Calculated properties

rhombohedral ScHf₂Ru₄Al [#166]
functional: r2SCAN meta-GGA
unscreened free-electron (Drude) plasma energy: 4.44 eV
minimum unscreened plasma energy over polarizations: 4.36 eV
lowest plasmon excitation energy: 15.93 eV
solar absorptance of an opaque sample: 47 %
luminous transmittance T_lum for a 10 nm thin film: 28 %
hyperbolic bandwidth: 0.00 eV

orthorhombic titanium trisulphide (TiS₃) [#63]
functional: r2SCAN+rVV10
effective hole mass parallel to a: 0.44 m_0
hole eff. mass (c direction): 0.70 m_0
b-axis hole effective mass: 2.6 m_0
expt.: TiS3 (P21/m): hole mass 0.37 m_e (along a, nano-ARPES), hole mass 0.95 m_e (along b, nano-ARPES)